Simulation summary

| crystal | space group | case | functional | remark | result | experiment |
|---|---|---|---|---|---|---|
| Sr2MoO5 (strontium molybdenum oxide) | C2/m | rubidium-for-strontium substitution (6-fold site), 1 in 8 | GGA-PBEsol | - | substitution energy E_sub 4.23 eV | - |
| Li12As2BiP | Imm2 | - | DFT-LDA | - | atomic volume 16.0 A^3/atom | - |
| Ga2In2S3Se | - | 2D sheet | r2SCAN meta-GGA | doubtful | electron affinity (EA) 4.17 eV | - |
| CsLiSnCl6 | P312 | (11-20) surface, 13.0 Å film | SCAN+rVV10 | - | calculated direct band gap 2.054 eV | - |
| Li6CoO4 (lithium cobalt oxide) | P42/nmc | - | HSE06 hybrid DFT | - | lattice parameter a 6.496 Å; lattice constant c 4.615 Å | a = 6.539, c = 4.648 Å (powder X-ray diffraction) |
| Nb2CN | P3m1 | - | WC | - | DOS within ~0.2 eV of EF 0.364 states/eV per atom | - |
| Ac2CoCuO6 (actinium cobalt copper oxide) | C2/m | neutral copper vacancy, 40-atom cell, from the pure elements | BEEF-vdW | doubtful: it includes the strain energy of another functional's geometry | E_f 0.95 eV | - |
| AmCl3 (americium chloride) | P63/m | (0001) face, 8.2 Å film | GAM | doubtful | work function φ 6.71 eV | - |
| Sr3Cu2Ge3 (strontium copper germanide) | Cmcm | - | r2SCAN meta-GGA | - | lattice parameter a 4.263 Å; lattice constant b 11.53 Å; lattice constant c 16.02 Å | - |
| MgAgCuIn intermetallic | F-43m | gold-for-indium substitution, 1 in 8 | HSE06 hybrid DFT | doubtful: it includes the strain energy of another functional's geometry | substitution energy E_sub -0.43 eV | - |
| Y5Bi4S (yttrium bismuth sulfide) | I4/m | - | PET-OMat-S (machine-learned potential) | without LO-TO splitting | highest optical phonon frequency at Γ 197 1/cm | - |
| MnSnSe4 (manganese tin selenide) | C2/m | neutral selenium vacancy (next to 2 Mn and 1 Sn), 36-atom cell | r2SCAN+rVV10 | - | mean outward displacement of first-shell atoms from the defect site 0.232 Å; largest displacement magnitude among host-lattice atoms 0.261 Å | - |
| VB | I41/amd | - | HSE06 hybrid DFT | - | atomic volume 8.8 A^3/atom | VB (Cmcm): volume = 9.16 Å³/atom (295 K, diffraction) |
| InAl2P3 (indium aluminum phosphide) | R3 | - | HISS | - | calculated width of the largest electronic gap close to EF 2.774 eV; calculated gap between the highest occupied and lowest unoccupied levels 2.774 eV | - |
| Pd5Ag2Bi intermetallic | C2/m | neutral palladium-on-bismuth antisite, 32-atom cell, from the pure elements | SCAN | doubtful: it includes the strain energy of another functional's geometry | E_f 0.89 eV | - |
| Ag2SeO4(001) surface | Fddd | 6.3 Å film | r2SCAN+D3(BJ) | - | electron affinity (EA) 5.30 eV | - |
| AuAg5 | P4/mmm | (110) surface, 6.1 Å film | r2SCAN+SOC | - | calculated bandgap 0.00 eV | - |
| Mg6La2Si3 (magnesium lanthanum silicide) | P31m | neutral silicon-on-magnesium antisite (7-fold site), 66-atom cell | HSE06 hybrid DFT | - | DOS within ~0.4 eV of EF 0.190 states/eV per atom | - |
| InSnSe3 | P-1 | neutral Se-on-In antisite, 30-atom cell, from the pure elements | HSE06 hybrid DFT | doubtful: it includes the strain energy of another functional's geometry | E_f 2.21 eV | - |
| CdPb2SSe2 | Imm2 | - | HSE12s | - | calculated bandgap 0.88 eV | - |
| Po3Se | Im-3m | - | r2SCAN+SOC | - | DOS within ~0.4 eV of EF 0.581 states/eV per atom | - |
| Ta5Mo3 intermetallic | P4/mmm | neutral molybdenum-on-tantalum antisite (site 3 of 3), 32-atom cell | r2SCAN meta-GGA | doubtful: the result may have an error that comes from the set-up or the analysis | mean outward displacement of first-shell atoms from the defect site -0.014 Å | - |
| Na2Li2RuO4 (sodium lithium ruthenium oxide) | C2/m | mercury-for-lithium substitution, 1 in 6 | PBEsol+DMFT | not the ground state | largest paramagnetic-state d-shell local moment at long times 1.920 Bohr magnetons; largest equal-time local magnetic moment of any d shell 2.279 Bohr magnetons | - |
| SnGe3O8 | Cmmm | phosphorus-for-oxygen substitution (site 1 of 3), 1 in 16 | DFT-LDA | doubtful: the moment doesn't fit the electron count, so bands are partly filled on this k-mesh | total spin magnetic moment of the cell 0.565 Bohr magnetons; maximum local spin moment 0.106 Bohr magnetons | - |